DFT results

| Compound | Space group | Case | Theory | Remark | Highest zone-center phonon frequency [cm⁻¹] | experiment |
|---|---|---|---|---|---|---|
| InB3P2Sb2 | P3m1, #156 | - | HSE06 | without LO-TO splitting | 705 | - |
| Ca2NaRbAsSb | P4mm, #99 | - | PBEsol | without LO-TO splitting | 216 | - |
| Mo2NbC2 | R-3m, #166 | - | PET-OMAD-S (machine-learned potential) | without LO-TO splitting | 638 | - |
| Mg4RhCu | I422 | +4.5% shear strain between [110] and [001] | r2SCAN | without LO-TO splitting | 296 | - |
| wurtzite CdO | P63mc | - | SOGGA | without LO-TO splitting | 431 | CdO (rocksalt, Fm-3m): highest zone-centre phonon = 262 cm⁻¹ (infrared measurements) |
| SbRh3 | Pm-3m, #221 | ε_biax = -2.4% in the (001) plane | PBEsol+SOC | without LO-TO splitting | 254 | - |
| Pt8Ta | I4/mmm, #139 | +1.6% [100] uniaxial strain | PET-OMat-S (machine-learned potential) | without LO-TO splitting | 170 | - |
| GeSi5C2 | Amm2 | on the lattice of SnSi5C2 | GFN1-xTB (tight binding) | doubtful: it relaxed to a cell whose proportions differ from the given one's by over 8%; without LO-TO splitting | 720 | - |
| TaPd2Zn | P4/mmm | - | HISS | without LO-TO splitting | 206 | - |
| PdKRbBr4 | Pmmm, #47 | P = 6 GPa | HSE06 | without LO-TO splitting | 271 | - |
| Ca2NaRbP2 | P4mm, #99 | - | r²SCAN+D4 | without LO-TO splitting | 266 | - |
| spinel titanium disulphide | - | - | PBEsol | without LO-TO splitting | 379 | - |